Simulation summary

| formula | space group | system | theory | remark | result | experiment |
|---|---|---|---|---|---|---|
| Cu | Fm-3m | at 10 GPa | PBE+D3(BJ) | - | density of states within about 0.2 eV of the Fermi level 0.285 states/eV per atom; mean Fermi velocity 11.20 10⁵ m/s | - |
| WC-type MoN | P-6m2 | +2% uniaxial strain along [1-100], other dimensions held | DFT (LDA) | - | calculated band gap 0.00 eV | unstrained MoN (P63mc): band gap 0 eV (a metal, no gap) |
| AlB2-type TiB2 | P6/mmm | -2% biaxial strain in the (11-20) plane | DFT (PBEsol) | - | volume 8.1 Å³/atom | unstrained TiB2 (P6/mmm): volume 8.59 Å³/atom (diffraction) |
| 3C-AlN | - | - | GW (G₀W₀@PBE) | - | calculated band gap 4.71 eV | band gap 5.34 eV (zincblende) |
| NiCu2 | Fm-3m, No. 225 | - | DFT (PBE) | - | volume 13.8 Å³/atom | - |
| In2GaN2Sb | P3m1, No. 156 | - | DFT (PBEsol) | - | density 6.773 g/cm³; mean distance to the nearest neighbour 2.194 Å; lattice constant a 3.291 Å; lattice constant c 23.48 Å; mean distance from the N site to its 4 nearest neighbours 2.065 Å | - |
| Mn | Fm-3m | at 6 GPa | DFT (LDA) | doubtful | density of states within about 0.2 eV of the Fermi level 1.487 states/eV per atom; mean Fermi velocity 4.044 10⁵ m/s | - |
| ordered Zr0.5Hf0.5O2 | P-4m2, No. 115 | - | GW (G₀W₀@PBE) | - | calculated band gap 5.83 eV | - |
| ordered In0.5Ga0.25Al0.25O | P-3m1, No. 164 | - | SevenNet-l3i5 (machine-learned potential) | - | volume 12.8 Å³/atom | - |
| Si2P2O | I4/mmm, No. 139 | - | DFT (PBE) | - | density of states within about 0.2 eV of the Fermi level 0.207 states/eV per atom | - |
| V7Co6B2C6 | P6/m, No. 175 | - | DFT (PBE) | - | net moment 0.23 μB/atom | - |
| Y3TiO6 | P-62m, No. 189 | (0001) biaxial strain, ε = +2.25% | MACE-MPA-0 (machine-learned potential) | - | volume 18.1 Å³/atom | - |
| SnAsF | P3m1, No. 156 | - | PBE+D3(BJ) | - | volume 21.4 Å³/atom | - |
| ordered Sc2Se1.5Te1.5 | Pm, No. 6 | - | DFT (PBE) | doubtful: it includes the strain energy of another functional's geometry | energy of formation -1.40 eV/atom | - |
| Cd6SeTe5 | Cmmm | - | DFT (PBEsol) | - | energy of formation -0.28 eV/atom | - |
| PtRhCo2 | R-3m, No. 166 | - | DFT (r2SCAN) | - | net moment 1.24 μB/atom | - |